Computed values

## TaTiAl8 [P2/m], (110) surface, 10.2 Å film
r²SCAN results
work function: 4.22 eV

## Nb2Se3(0 1 0) [#11], 3.4 Å slab
LDA results
density of states within about 0.2 eV of the Fermi level: 1.091 states/eV per atom

## epsilon-InSe, nanosheet, 1 ML
LDA results
electron affinity: 4.75 eV
experiment: InSe (layered, R3m): electron affinity 4.45 eV (few layers)

## WMo3S4Se4 [Pm], neutral Mo-on-Se antisite (site 2 of 4), 24-atom cell, from the pure elements
PBE results
remark: doubtful: it includes the strain energy of another functional's geometry
defect formation energy: 4.62 eV

## Cd2SnGeO6 [#146]
MACE-MPA-0 (machine-learned potential) results
shear modulus (Hill average): 74.52 GPa
Young's modulus (Hill average): 192.3 GPa
elastic constant C11: 298.2 GPa
elastic constant C12: 133.2 GPa
elastic constant C13: 91.95 GPa
elastic constant C33: 192.2 GPa

## Ga3Al3As2PSb3(10-10) [#157], 18.8 Å slab
PBE results
ionization energy: 4.52 eV

## CsKAgInCl6 [#216]
PBE results
remark: doubtful
mean electronic relative permittivity: 3.818
long-wavelength refractive index (mean over directions): 1.954

## In2SeS [#164], nanosheet, 1 ML
HSE06 results
remark: doubtful
electron affinity: 4.29 eV